As measured, Nd10OSe14 (I41/acd) has a volume of 25.10 Å³/atom (293 K, diffraction). According to HSE06+D3, Nd10OSe14 [I41/acd] has a volume per atom of 24.3 Å³ per atom. At the PBE+D3 level, scheelite-type strontium tungstate (remark: the highest polar mode's) shows a TO(Γ) frequency of 788 cm-1. At the vdW-DF2 level, Sm2Mn3Sb4S12 [C2/m] (remark: in its own antiferromagnetic order; 4f moments left out) shows a net magnetization of 0.00 μB per atom. When CaF2 (Fm-3m) is measured, the volume is 13.59 Å³/atom (diffraction). According to DFT-HSE06, calcium fluoride [Fm-3m] has a volume per atom of 13.6 Å³ per atom.